First-principles data

| crystal | symmetry | method | remark | highest optical phonon frequency at Γ [cm-1] | experimental value |
|---|---|---|---|---|---|
| double perovskite barium magnesium tungstate | - | vdW-DF-cx | without LO-TO splitting | 806 | highest zone-centre phonon 813 cm⁻¹ (powder, Raman) |
| copper(I) chromite (CuCrO2) | R-3m, #166 | vdW-DF-cx | without LO-TO splitting | 682 | highest zone-centre phonon 702.7 cm⁻¹ (3-layer polytype, powder, Raman) |